First-principles data

NaAl(CN₂)₂ (Pbcn); B3LYP (remark: without LO-TO splitting); highest-frequency Γ mode without LO–TO splitting: 2301 1/cm
CaO₂ (C2/c); hybrid DFT (HSE06); computed electronic band gap: 5.14 eV
Li₂Cd₃GeTe₃SeS₂ (P1); r2SCAN+rVV10; shear elastic modulus: 17 GPa; Young modulus: 43 GPa
(331̄) Zn₃Te₂Se surface (Cc); r2SCAN+rVV10; specific surface energy: 0.47 J/m^2
Ni3GaTe2 (P63/mmc); DFT (r2SCAN); Drude plasma frequency calculated with r2SCAN: 4.88 eV; r2SCAN resistivity of a square wire of width 8 nm at 300 K: 31.3 micro-ohm cm; r2SCAN electron-phonon resistivity at 77 K in the Ziman approximation: 3.69 micro-ohm cm; r2SCAN Drude scattering time τ at 300 K: 10.2 fs; temperature coefficient of resistivity (TCR) due to electron-phonon scattering at 300 K, calculated with r2SCAN: 0.352 % per K; maximum-to-minimum directional resistivity ratio: 1.57
(111) Cd₂SbAs surface (P2₁/c); r2SCAN+rVV10; specific surface energy: 0.56 J/m^2
Pd₂CuZn₂Ga (Pmc2₁); DFT (r2SCAN); ratio of the second-largest to the largest principal plasma energy: 0.93; solar absorptivity of a planar surface: 24 %; visible light transmittance of a film 10 nm thick: 53 %; −ε′/ε″ (800 nm): 3.83; 800 nm reflectivity: 90 %; polarised reflectance contrast ΔR at 800 nm: 4 points
NbNiOs (Pnma), (013) surface, no spin; DFT (r2SCAN); E_vac − EF: 4.76 eV
Ca₂CuO₃ (Immm); r2SCAN+U+rVV10; largest site-resolved magnetic moment: 0.55 μB; volume magnetization μ0M: 0.00 T; E(lowest non-FM order) − E(FM): -178.5 meV per magnetic atom; vs experimental value: ordered moment = 0.1 μB (for Cu, approximate value)
Na₂TlW₂Mo₂O₁₂ (P4̄m2); DFT (r2SCAN); energy width ΔE of the transparent range above the lowest plasmon resonance: 0.00 eV; hyperbolic bandwidth: 0.00 eV; C* value in CIELAB colour space: 23; L* colour parameter: 41; a* value: 22; CIE 1976 colour parameter b*: 7
(0001) Ge₂SbO₆ surface (P3̄1m); r2SCAN+rVV10; specific surface energy: 0.50 J/m^2
Cs₄CoTiO₆ (Amm2); r2SCAN+U; ρ_calc: 4.42 g/cm³; E_compound − E_competing phases: 32 meV/atom
Sc₆O₅N (Pmmm); DFT (r2SCAN); relative spread of the superconducting gap Δk across the Fermi surface in r2SCAN: 76 %; intrinsic coherence length ξ0 from r²SCAN: 40 nm; intrinsic London penetration depth: 43 nm; λ⟨ω²⟩ (r2SCAN): 863 meV²; Allen-Dynes logarithmic average frequency ωln calculated with the r2SCAN functional: 23.7 meV
MgTiB₄ (P6/mmm); linear response in r2SCAN; electron-phonon mass enhancement parameter λ at the r2SCAN level: 0.34
BaMg₂Si₂O₇ (C2/c); DFT (r2SCAN); E_form: -3.15 eV atom⁻¹
AgHg₃Cl₃ (P4/mmm); HSEsol; net magnetization: 0.00 μB per atom
(112̄0) Si₅C₂N₄ surface (P6₃cm); DFT (r2SCAN); specific surface energy: 3.08 J/m^2
Y₄Cr₂NbSbO₁₄ (P222₁); r2SCAN+U; K0: 186 GPa
Cd₂SnGeP₄ (I4̄); DFT (r2SCAN); shear elastic modulus: 35 GPa; Young modulus: 89 GPa
Sr₅Ca₄MgTe₁₀ (R3̄m); DFT (r2SCAN); net magnetization: 0.00 μB per atom
α-MnTe (P63/mmc); r2SCAN+rVV10; net magnetization: 0.00 μB per atom
Mg₃In₂GaAs₃Se₃ (Pm); DFT (r2SCAN); K0: 54 GPa
WMoB₄ (R3m); DFT (r2SCAN); net magnetization: 0.00 μB per atom
La₆(B₃O₉)(BO₃)₃ (Pm); hybrid DFT (HSE06); computed minimum direct band gap: 6.37 eV; computed band gap with SOC: 6.34 eV
PON (P4₁); DFT (r2SCAN); E_form: -1.27 eV atom⁻¹; vs experimental value: PON (alloy, I-42d): formation enthalpy = -371.7 kJ/mol (298 K, high-temperature solution calorimetry in sodium molybdate melt)
ZrGeO₄ (I4₁/amd), temperature: 300; DFT (r2SCAN); c-axis phonon thermal conductivity κph at T = 300 K (Boltzmann transport equation, r²SCAN meta-GGA): 15.59 W/m-K
IrP2 (C2/c); DFT (r2SCAN); average volume per atom: 15.3 Å³/atom
Rb₂ZrAs₂ (P4̄m2); r2SCAN+rVV10; E_form: -0.64 eV atom⁻¹
Cs3NaCuSiAs3 (P-6), (0001) surface; r2SCAN+rVV10; specific surface energy: 0.45 J/m^2
BaSnGe (P21/c); hybrid DFT (HSE06); computed minimum direct band gap: 0.65 eV; computed band gap with SOC: 0.52 eV
(100) CoAsTe surface (P2₁3), without spin polarization; r2SCAN+rVV10; specific surface energy: 1.10 J/m^2
ZnNi₄O₅ (I4/m); r2SCAN+U; wavenumber of the most intense infrared absorption band: 367 1/cm; integrated intensity of the strongest infrared band: 3398 km/mol per formula unit; volume-normalized sum of all IR mode intensities: 61.48 km/mol per Å³; relative contribution of the strongest band to the total infrared intensity: 60 %; highest Γ-point phonon frequency without LO–TO splitting: 485 1/cm